{"formula": "Ir3Pd3Ta2Mg4", "sg": "P4/mmm, no. 123", "xc": "r2SCAN meta-GGA", "average volume per atom [Å3/atom]": 15.5}
{"formula": "MnBa2TeO6", "sg": "P4/mmm, no. 123", "case": "P4/mmm order with 67% unlike pairs", "xc": "SevenNet-l3i5 (machine-learned potential)", "average volume per atom [Å3/atom]": 14.7, "experiment": "MnBa2TeO6 (Fm-3m): volume 13.82 Å³/atom (2 K, diffraction)"}
{"formula": "TlIn2RbSe4", "sg": "P-6m2, no. 187", "xc": "PET-OMAD-S (machine-learned potential)", "average volume per atom [Å3/atom]": 27.2}
{"formula": "Zn2CdMgO4", "sg": "Pm, no. 6", "xc": "MACE-MPA-0 (machine-learned potential)", "average volume per atom [Å3/atom]": 13.4}